DFT results

[r²SCAN] Pb2SnTiO6 (space group Fm-3m, No. 225): calculated energy gap = 3.11 eV
[SCAN] CdHgTe2 (space group P3m1, No. 156), P3m1 atomic arrangement with 50% mixed pairs (remark: doubtful: it includes the strain energy of another functional's geometry): relative energy vs. the P3m1 ordering with 38% heteroatomic pairs = 0.688 meV atom⁻¹
[GGA-PBE] rock-salt LaS (space group Fm-3m), +2% biaxial strain in the (001) plane, other dimensions held: calculated energy gap = 0.00 eV; vs measured: unstrained LaS (Fm-3m): band gap = 0 eV (a metal, no gap)
[GGA-PBE] In2SbAs (space group P-4m2, No. 115), [001] axis strained uniaxially by +3% (remark: without LO-TO splitting): highest optical phonon frequency at Γ = 191 cm⁻¹
[PBE+D3(BJ)] Cu2HgSiSe4 (space group I-4, No. 82), -2.4% equibiaxial strain in (001): calculated E_g (direct) = 0.154 eV
[GGA-PBE] Sn3Si5 (space group P3m1, No. 156), lattice fixed to that of Ge3Si5: density of states within about 0.2 eV of the Fermi energy = 0.181 states/eV per atom
[PET-OMat-S (machine-learned potential)] Ni3Ge2 (space group P-6m2, No. 187): atomic volume = 13.2 A^3/atom
[GGA-PBE] Ti2Ni2GeSi3 (space group Pm, No. 6), [100] axis strained uniaxially by -2%: maximum distance from Ni to its first-shell neighbors = 2.482 Å, ⟨ε_⊥⟩ = 0.853 %
[r²SCAN] GeSc2Se2Te2 (space group I-4m2): atomic volume = 26.6 A^3/atom
[rVV10] CuSn2ZnO4 (space group P4mm), at 2 GPa: atomic volume = 14.6 A^3/atom
[GGA-PBEsol] TiSn5N8 (space group F-43m, No. 216) (remark: doubtful): m_h* (harmonic average over directions) = 0.855 m_0
[LAK] TiNb3CN3 (space group P4/mmm, No. 123), +2% equibiaxial strain in (001) (remark: doubtful: the k-mesh, or the interpolation on it, may be too coarse): density of states within about 0.2 eV of the Fermi energy = 0.483 states/eV per atom